DFT results

According to WC, ScLuB2S6 in R-3 has a hole mass (harmonic mean over directions) of 0.584 m_e.
At the PET-OMAD-S (machine-learned potential) level, ordered Ga0.5Al0.5Sb in Cm (remark: without LO-TO splitting) shows a top optical phonon of 239 cm⁻¹.
At the GFN1-xTB (tight binding) level, beta-Si3N4 (uniaxially strained by +2.4% along [1-100]) shows a mean electron mass of 1.26 electron masses. When Si3N4 (amorphous) is measured, the electron mass is 0.5 m_e (film, approximate value).
At the MACE-MPA-0 (machine-learned potential) level, ScLaO3 in P2_1/m (remark: without LO-TO splitting) shows a top optical phonon of 581 cm⁻¹.
According to PBEsol, MoFe3Ge4 in R3 has a calculated band gap of 0.00 eV.
According to PBE, CuAu-ordered Al0.5Ga0.5As in P-4m2 has a bulk modulus of 64 GPa.
At the HSEsol level, Hf3GeO8 in P4/mmm shows a calculated band gap of 1.08 eV.
According to PBEsol, GeSi5 in I-4m2 (-1.5% equibiaxial strain in (110)) has a strain normal to the (110) plane of 1.184 %.
At the r²SCAN level, SnIn2Ca in P4/mmm shows a volume of 26.2 Å³ per atom.
According to PBE, NiPtIr2Si4 in Pm has a volume of 14.2 Å³ per atom.
According to PBE, Ga2SrLi2 in I4/mmm has an energy of formation of -0.34 eV per atom.
At the HSEsol level, NbFePb2O6 in Pmm2 (magnetic moments reversed on every other (100) plane) shows a largest spin moment on one atom of 4.136 μB. Experiment gives PbFe0.5Nb0.5O3 (alloy, rhombohedral perovskite, R3) an ordered moment of 2.55 μB (polycrystal, for Fe, 4.2 K, neutron diffraction).
At the HSEsol level, ordered Hf0.25Zr0.25Ti0.5O2 in P-4m2 shows a calculated band gap of 3.67 eV.
At the B3LYP level, ScN in F-43m (using the InN cell parameters) shows a calculated smallest direct gap of 4.002 eV. Experiment gives unstrained ScN (rock-salt, Fm-3m) a smallest direct gap of 2.1 eV.
At the PBEsol level, TiCs2Cl3Br3 in R3m (at 1.5 GPa) shows a lowest optical phonon at the zone centre (negative if imaginary) of 51.54 cm⁻¹ and a mean electronic relative permittivity of 4.167.
According to PBE+D3(BJ), ReTiSe4 in P-6m2 has a volume of 20.2 Å³ per atom.
According to PBEsol, V2CSi in R-3m (+1.5% equibiaxial strain in (0001)) has a strain normal to the (0001) plane of -1.185 %.
At the r²SCAN level, Fe5Na8O10 in Cm shows a net moment of 0.78 μB per atom.
At the PBE+D3(BJ) level, ordered Mg0.875Zn0.125O in P2/m (at 4.5 GPa) shows a volume of 9.3 Å³ per atom.
According to PBE, Zn2CdS2Se in P3m1 (+1.2% equibiaxial strain in (0001)) has a calculated band gap of 0.79 eV.
According to PBE, ordered Ga0.25Al0.75P0.5As0.5 in Pm has a shortest distance from P to its first shell of neighbours of 2.381 Å and a longest distance from P to its first shell of neighbours of 2.410 Å.
At the PBE level, In2Ga2AsSb3 in R3m shows a calculated band gap of 0.00 eV.
At the PBEsol level, Ga2Mo2HfSc in Amm2 (uniaxially strained by -3% along [010]) shows a volume of 16.9 Å³ per atom.
According to GFN1-xTB (tight binding), rocksalt GaN in Fm-3m has an energy relative to the wurtzite structure of 383.2 meV/atom.
At the PBE level, PbAs2S4 in Pnma (at 8 GPa) shows a lattice constant a of 8.569 Å, a lattice constant b of 3.655 Å, a lattice constant c of 17.57 Å, a density of 5.859 g/cm³, a mean distance to the nearest neighbour of 2.444 Å and a shortest distance from S to its first shell of neighbours of 2.292 Å. As measured, PbAs2S4 (Pnma) has a = 7.89, b = 4.19, c = 19.62 Å (diffraction, on the paper's own axes). As measured, PbAs2S4 (sartorite, P21/c) at ambient pressure has a density of 5.1 g/cm³ (directly measured, natural mineral).
According to PBE+D3(BJ), SnVS4 in P-3m1 (uniaxially strained by -2% along [1-100]) has a net moment of 0.17 μB per atom.
According to PBEsol, ordered In0.5Ga0.25Al0.25N in I-4 (+1.5% equibiaxial strain in (001)) (remark: without LO-TO splitting) has a top optical phonon of 658 cm⁻¹.
According to SevenNet-0+D3(BJ) (machine-learned potential), AgLa4LiO8 in Cmmm has a lowest optical phonon at the zone centre (negative if imaginary) of -129.7 cm⁻¹.
At the GW (G₀W₀@PBE) level, B4 ZnO shows a calculated smallest direct gap of 1.924 eV. When it is measured, the band gap is 3.2 eV (bulk).
At the r²SCAN level, ordered Hg0.5Zn0.5S0.25Se0.75 in Pm shows a calculated band gap of 0.41 eV.
According to MACE-MPA-0 (machine-learned potential), TaAs2 in I4/mmm has a bulk modulus of 155 GPa.
At the SCAN level, MoSnS2Se2 in P3m1 shows a density of states within about 0.4 eV of the Fermi level of 0.170 states/eV per atom.